First-principles data

- strontium pyrovanadate (Sr2V2O7) (C2/m, #12), (110)-oriented surface, film thickness 17.6 Å: HSE computed smallest direct gap 4.974 eV [lab value: bulk Sr2V2O7 (P-1): band gap = 2.97 eV (powder, UV-visible absorption edge)]
- Ta9MoNb2C6 (P3m1, #156), far configuration: r²SCAN+D3(BJ)-ATM (remark: doubtful: the reference from which the result counts may be unsound) interaction energy of the pair (negative for attraction) 0.030 eV
- YLuCl5F (I4mm, #107): r²SCAN formation energy -2.81 eV per atom
- MgCdZnO3 (P63mc, #186), neutral Zn(i) defect, calculated in a cell of 48 atoms: HSE computed widest gap near the Fermi level 0.576 eV, computed gap between filled and empty levels 0.000 eV
- D022 NbPd3 (I4/mmm), Si substituting for Pd (site 1 of 2), 6.67% Si: r²SCAN density of states within about 0.4 eV of the Fermi level 0.536 states/eV per atom
- ZnSn2 (I4/mcm, #140), Ga(Zn) defect, 1 out of 8: GGA-PBEsol substitution energy 0.03 eV
- rock-salt lithium iodide, (110)-oriented surface, film thickness 8.4 Å: HSE ionization potential 6.64 eV [lab value: LiI (Fm-3m): ionisation energy = 7.3 eV (photoemission threshold)]
- HfAgZn (P-62m), (10-10) surface, 6.7 Å film: GGA-PBEsol density of states within about 0.2 eV of the Fermi level 0.837 states/eV per atom
- RhSbO4 (P21/c), (010) surface, 4.6 Å film: GGA-PBEsol electron affinity 6.39 eV
- silver gallium telluride (AgGaTe2) (Pmn21, #31): HSE density of states within about 0.4 eV of the Fermi level 0.036 states/eV per atom
- CdZnGe2O6 (C2/c): HSE computed smallest direct gap 4.102 eV
- technetium tribromide (TcBr3) (Pmmn, #59), W(Tc) defect, 12.5% W-doped: r²SCAN+rVV10 lattice constant a 5.950 Å, lattice constant b 11.14 Å, lattice constant c 6.433 Å, mean distance from the doped site to its 7 nearest neighbours 2.536 Å, change in volume per atom 0.995 %